PtSb2 [P-3m1], (10-10) surface, 6.9 Å film
functional: optB88-vdW
WF: 4.66 eV

Al5 Ni1 Pt2 Ru2 [P4mm], neutral Pt vacancy defect (next to 8 Al, 5 Pt and 1 Ru), supercell size: 40 atoms
functional: r2SCAN
DOS within ~0.4 eV of E_F: 0.391 states/eV per atom

H2 Mg1 O2, Li on the Mg site in a sheet, on 1 of 7 sublattice sites
functional: PBEsol
net μ_spin per cell: 1 Bohr magnetons
maximum local spin moment: 0.092 Bohr magnetons

Cd5 O6 Zn1 [P31m]
functional: PBEsol
ΔE_f: -1.10 eV atom⁻¹

Pd1 Ru1 Si4(11-20) [R-3m], t_film = 8.1 Å
functional: PBE
mean nearest-neighbour distance: 2.433 Å
height difference between the highest and lowest nuclei in the film: 6.353 Å
separation of the closest pair of atoms: 2.364 Å

As5 Ga4 In2 Sb1 [Cm]
functional: PBEsol
calculated highest occupied to lowest unoccupied eigenvalue gap: 0.018 eV

SrMg2FeH8 [P-3m1], Ga substituting for Mg, 1 in 6
functional: PBE
ΔE_sub: 2.09 eV

Sb2SSeTe [R3m], sheet, 3 layers
functional: r2SCAN+rVV10
calculated band gap: 0.38 eV

Mo3 Te3 Tl1(0001) [P63/m], t_film = 9.2 Å
functional: LDA
electron affinity (EA): 4.59 eV

Zn2CdSb2P4 [P-42m], Cu substituting for Cd, 1 in 4
functional: PBE
DOS within ~0.4 eV of E_F: 0.245 states/eV per atom

ZnTi4As4Se [I4/mmm], (001) surface, 10.1 Å film
functional: rev-vdW-DF2
WF: 4.31 eV

In2Al3P3As2 [R3m], (11-20) surface, 6.1 Å film
functional: PBEsol
VBM depth below vacuum: 5.42 eV

skutterudite CoAs3, neutral interstitial Co, supercell size: 32 atoms
functional: PBE
net μ_spin per cell: 0.921 Bohr magnetons
maximum local spin moment: 0.505 Bohr magnetons

Y2Ni2Ge, (100) film, about 8 Å thick (on the ordered crystal's own axes), with Co for the outermost Ni
functional: PBEsol
remark: doubtful
DOS within ~0.2 eV of E_F: 0.948 states/eV per atom

NiAs-type CrSb(11-20), t_film = 4.0 Å
functional: PBEsol
remark: doubtful: it includes the strain energy of another functional's geometry
surface energy γ: 0.96 J/m^2

Hf2TiVO8 [Cmm2], neutral O vacancy (site 2 of 4), 24-atom cell
functional: PBE
net μ_spin per cell: 4 Bohr magnetons
maximum local spin moment: 1.586 Bohr magnetons

Al2 Ga1 P3(11-20) [P3m1], t_film = 7.7 Å
functional: PBE0@PBE
calculated minimum direct band gap: 2.904 eV

As1 Bi1 Cu4 P2 S4 [Pm]
functional: PBEsol
calculated band gap: 0.00 eV

Ni2 S2 Tl1, film with its surfaces parallel to the (101) planes, thickness: approx. 7 Å
functional: LDA
WF: 5.07 eV

greenockite (CdS), (10-10) face, t_film = 10.9 Å
functional: r2SCAN
VBM depth below vacuum: 6.21 eV
lab value: CdS (P63mc): ionisation energy 7.26 eV (photoemission)

Hf1 Mo1 N5 Ti2 Zr1 [Cm]
functional: r2SCAN
V/N: 10.7 Å³ per atom

HfSiSe [P4/nmm], Br substituting for Se, under -1% of biaxial strain in the (001) plane, 1 in 16
functional: r2SCAN
remark: doubtful: it relaxed to a cell whose proportions differ from the given one's by over 8%
ΔE_sub: 0.48 eV

C1 Ge1 Si2 [P-4m2], P on the Ge site, on 1 of 8 sublattice sites
functional: LDA
DOS within ~0.4 eV of E_F: 0.176 states/eV per atom

Bi2 Mg2 Yb1 [P-3m1], neutral Bi vacancy defect, (0001) biaxial strain ε = -1.2%, 30-atom cell, relative to the pure elements
functional: r2SCAN+rVV10
remark: doubtful: it includes the strain energy of another functional's geometry
defect formation energy: 3.34 eV

Cd1 La2 Pd2 [P4/mbm]
functional: r2SCAN+rVV10
remark: doubtful
DOS within ~0.2 eV of E_F: 0.662 states/eV per atom

SiGe [C2/c], neutral Si vacancy, 32-atom cell, Ge-rich
functional: r2SCAN
defect formation energy: 2.04 eV

Ge1 Mo1 Si1(1 1 0) [I4mm], t_film = 11.6 Å
functional: PBE
DOS within ~0.2 eV of E_F: 0.555 states/eV per atom

C49 HfSi2 [Cmcm], (001) surface, 7.3 Å film
functional: MACE-MPA-0 (machine-learned potential)
surface energy γ: 1.85 J/m^2

Si2 V1, film with its surfaces parallel to the (0001) planes, thickness ≈ 8 Å, Ti substituted for the outermost V
functional: PBE
remark: doubtful
WF: 3.58 eV

As1 Cu1 Ge1 [F-43m]
functional: LDA
lattice parameter a: 5.863 Å

B20 NiSi [P213], (001) surface, 8.9 Å film
functional: r2SCAN
surface energy γ: 0.90 J/m^2

Ge1 N4 O2 Si3 [P1]
functional: PBE+D3
calculated band gap: 4.10 eV